Calculated properties

Within DFT (PBE), monoclinic CrTiCN in #8 (+3.6% shear strain between [001] and [010]) is found to have a calculated band gap of 0.00 eV.

trigonal ScGe2SbS5 in #156 was studied in LDA+SOC, where its hole mass (harmonic mean over directions) equals 0.366 m_e.

NaCl in P63/mmc was studied in DFT (PBE), where its density equals 2.064 g/cm³, its mean distance to the nearest neighbour equals 2.871 Å, its lattice constant a equals 3.918 Å, its lattice constant c equals 7.075 Å and its shortest distance from Na to another atom equals 2.871 Å. Experimentally, NaCl (halite, Fm-3m) has a density of 2.163 g/cm³ (at STP).

Within MACE-MPA-0+D3(BJ) (machine-learned potential), tetragonal ordered Sn0.5Ge0.25Si0.25O2 in #82 (-0.8% biaxial strain in the (110) plane) is found to have a volume of 10.1 Å³ per atom.

Within r2SCAN meta-GGA, a sheet of HfSnSe2Te2 is found to have a density of states within about 0.2 eV of the Fermi level of 0.244 states/eV per atom.

orthorhombic Zn3CS in #47 was studied in MACE-MPA-0 (machine-learned potential) (remark: doubtful: it relaxed to a cell whose proportions differ from the given one's by over 8%), where its energy of formation equals 0.25 eV per atom.

Within DFT (PBE), monoclinic Ta3S4 in #12 (+2% uniaxial strain along [100]) is found to have a longest distance from Ta to its first shell of neighbours of 2.838 Å and a mean transverse strain of -0.555 %.

orthorhombic SnGe2O6 in #21 (on the lattice of SnSi2O6) was studied in DFT (PBEsol), where its mean electron mass equals 0.43 electron masses.

Within DFT (PBEsol), orthorhombic GeSi2O6 in #21 (-1.5% biaxial strain in the (001) plane, other dimensions held) is found to have a mean distance to the nearest neighbour of 1.621 Å, a shortest distance from Si to its first shell of neighbours of 1.604 Å and a longest distance from Si to its first shell of neighbours of 1.612 Å.

Within DFT (PBE), In4Cl3Br in P4/mmm (remark: doubtful) is found to have a mean electron mass of 0.15 electron masses.

trigonal Mg2ZnO3 in #164 (+3% uniaxial strain along [0001]) was studied in revPBE+D3(BJ), where its volume equals 9.7 Å³ per atom.

Ta2VO6 in P42/mnm (spins ferromagnetic) was studied in BLYP (remark: doubtful: it includes the strain energy of another functional's geometry), where its energy of formation equals -2.77 eV per atom.

monoclinic ZrTi2PtSi4 in #6 was studied in revPBE, where its volume equals 16.3 Å³ per atom.

α-cristobalite silicon dioxide in #92 (-1% uniaxial strain along [001]) was studied in Vashishta (force field), where its lowest optical phonon at the zone centre (negative if imaginary) equals 53.30 cm⁻¹.

Within DFT (PBE), PdAu2In3 in R3m (at 8 GPa) is found to have a volume of 21.1 Å³ per atom.

spinel ZnCr2S4 in Fd-3m (-1.6% biaxial strain in the (001) plane) was studied in DFT (PBE), where its net moment equals 0.86 μB per atom. Experimentally, unstrained ZnCr2S4 (Fd-3m) has a saturation moment per atom of 0.8571 μB (single crystal, in a saturating field, 1.5 K, pulsed-field magnetisation).

Within DFT (PBEsol), Ga3AlAs4 in Pmm2 (-1% biaxial strain in the (100) plane) is found to have a volume of 22.4 Å³ per atom.

beta-NaFeO2-type magnesium silicon nitride (-1% uniaxial strain along [100]) was studied in DFT (PBE), where its mean electron mass equals 0.35 electron masses.

orthorhombic lutetium scandate in #62 was studied in DFT (PBE), where its volume equals 12.3 Å³ per atom.

cubic Ti3Pd in #221 was studied in DFT (PBEsol), where its density equals 6.572 g/cm³, its mean distance to the nearest neighbour equals 2.816 Å, its lattice constant a equals 3.983 Å and its mean distance from the Pd site to its 12 nearest neighbours equals 2.816 Å.

tetragonal Tl3Mn2F7 in #139 was studied in PBE+U, where its lattice constant a equals 4.302 Å and its lattice constant c equals 22.68 Å.

Within DFT (PBEsol), tetragonal ordered In0.25Ga0.25Al0.5N in #82 (at 2.5 GPa) is found to have a volume of 11.6 Å³ per atom.

Within MACE-MPA-0 (machine-learned potential), Cu2FeSnS4 in Fmm2 (+0.5% uniaxial strain along [100]) is found to have a volume of 20.2 Å³ per atom. Measurements on unstrained Cu2FeSnS4 (P-42m) find a volume of 19.84 Å³/atom (diffraction).

Within MACE-MPA-0 (machine-learned potential), TaRu in P4/mmm (-1% biaxial strain in the (001) plane) is found to have a volume of 15.9 Å³ per atom. As measured, unstrained TaRu (P4/mmm) has a volume of 15.79 Å³/atom (diffraction).